DFT results

formula; symmetry; case; theory; remark; result; observed
Al2 In1 N4 Sc1; I-4, tetragonal; -; PBEsol; doubtful; hole effective mass (harmonic mean over directions) 1.925 m0; -
MgZnI4; P2/m; -; PBEsol+D3; -; hole effective mass (harmonic mean over directions) 0.676 m0; -
double perovskite Sr2AlSbO6; -; at 5 GPa; PBE; doubtful; hole effective mass (harmonic mean over directions) 0.951 m0; -
Bi1 Sb3 Se3 Te3; R3m, rhombohedral; -0.8% uniaxial strain along [100]; PBE+D3(BJ); doubtful: the gap is so narrow that the bands may be inverted; hole effective mass (harmonic mean over directions) 0.106 m0; -
Cd5HgS6; P3m1; -; WC; -; hole effective mass (harmonic mean over directions) 0.256 m0; -
Al2 B1 P3; P3m1, trigonal; -; r2SCAN; -; hole effective mass (harmonic mean over directions) 0.348 m0; -
Al1 B3 P4; P-43m, cubic; +3% uniaxial strain along [111]; LDA; -; "hole effective mass (harmonic mean over directions) 0.306 m0; energy difference ΔE with respect to the unstrained lattice 9.947 meV/atom; applied uniaxial stress (σ > 0 for tension) 8.117 GPa"; -
Ca1 O6 Sn2 Sr1; P4/mmm, tetragonal; -; PW91; doubtful; hole effective mass (harmonic mean over directions) 1.002 m0; -
Cd3 S1 Se3 Zn1; Cm, monoclinic; +2% biaxial strain in the (001) plane; PBEsol; -; "hole effective mass (harmonic mean over directions) 0.219 m0; energy difference ΔE with respect to the unstrained lattice 4.053 meV/atom; mean biaxial stress (tension positive) 1.343 GPa"; -
Al1 Ga3 P4; Cm, monoclinic; +1.5% biaxial strain in the (001) plane; MS2; -; hole effective mass (harmonic mean over directions) 0.300 m0; -
WMo3S8; Pmm2; +1.2% biaxial strain in the (010) plane; optB88-vdW; -; hole effective mass (harmonic mean over directions) 0.640 m0; -
Ga3Al3P5As; P3m1; +0.5% biaxial strain in the (0001) plane; rSCAN; -; hole effective mass (harmonic mean over directions) 0.362 m0; -
Cd1 Mg4 S5; R3m, rhombohedral; -; revPBE; -; hole effective mass (harmonic mean over directions) 0.646 m0; -
S1 Se1 Sn1 Zn1; P3m1, trigonal; -; r2SCAN; -; hole effective mass (harmonic mean over directions) 0.576 m0; -
Cd3 Mg1 Se2 Te2; P3m1, trigonal; -; PBE+D3; -; hole effective mass (harmonic mean over directions) 0.221 m0; -
Cl8 Hg1 Rb4 Zn1; Pm, monoclinic; on the lattice of Cs4ZnHgCl8; PBEsol; doubtful; hole effective mass (harmonic mean over directions) 1.394 m0; -
BaSrSb4O12; P2/m; +0.75% uniaxial strain along [100]; PBEsol; doubtful; hole effective mass (harmonic mean over directions) 5.072 m0; -
MgZn3O4; Pm; +1.5% shear strain between [100] and [001]; PBE; -; "hole effective mass (harmonic mean over directions) 0.634 m0; energy difference ΔE with respect to the unstrained lattice 0.325 meV/atom; τ 0.580 GPa"; -
Sc2YInO6; R3; +1.5% biaxial strain in the (0001) plane; PBEsol; -; hole effective mass (harmonic mean over directions) 1.511 m0; -
Cl2 I1 K3; P-6m2, hexagonal; -; WC; -; hole effective mass (harmonic mean over directions) 0.940 m0; -
La1 Lu1 O3; P3m1, trigonal; -; PBEsol; -; hole effective mass (harmonic mean over directions) 1.139 m0; -
SnSi3O8; C2; on the lattice of GeSi3O8; PBE; doubtful; hole effective mass (harmonic mean over directions) 4.029 m0; -
Ge1 O6 Si1 Sn1; P2, monoclinic; -; LDA; doubtful; hole effective mass (harmonic mean over directions) 2.562 m0; -
Ga1 In1 Se1 Te1; P-6m2, hexagonal; -; r²SCAN+D4; -; hole effective mass (harmonic mean over directions) 0.176 m0; -
orthorhombic GeS; -; -; rVV10; doubtful; hole effective mass (harmonic mean over directions) 0.507 m0; hole mass = 1.59 m_e (orthorhombic layered, along b, 77 K, ARPES)
C2 Na2 Pd1; P-3m1, trigonal; at 5 GPa; optB88-vdW; -; hole effective mass (harmonic mean over directions) 1.803 m0; -
Cd2 S1 Se1; I212121, orthorhombic; +1% biaxial strain in the (001) plane; LDA; -; hole effective mass (harmonic mean over directions) 0.141 m0; -
Ge1 In1 O7 Sc1 Si1; P1, triclinic; -1.2% biaxial strain in the (001) plane; PBE; -; hole effective mass (harmonic mean over directions) 2.077 m0; -
Be3 Cd3 S1 Se5; P3m1, trigonal; -; PBEsol+D3; -; hole effective mass (harmonic mean over directions) 0.399 m0; -
Al1 Cd1 In1 O4; R3m, rhombohedral; -; PBEsol+U; -; hole effective mass (harmonic mean over directions) 2.585 m0; -
tetragonal WO3; P4/nmm, tetragonal; -3% biaxial strain in the (001) plane, other dimensions held; r2SCAN; doubtful; hole effective mass (harmonic mean over directions) 1.521 m0; -
O3 Si1 Zn1; Cm, monoclinic; +2% biaxial strain in the (001) plane, other dimensions held; PBE+D4; doubtful; hole effective mass (harmonic mean over directions) 1.450 m0; -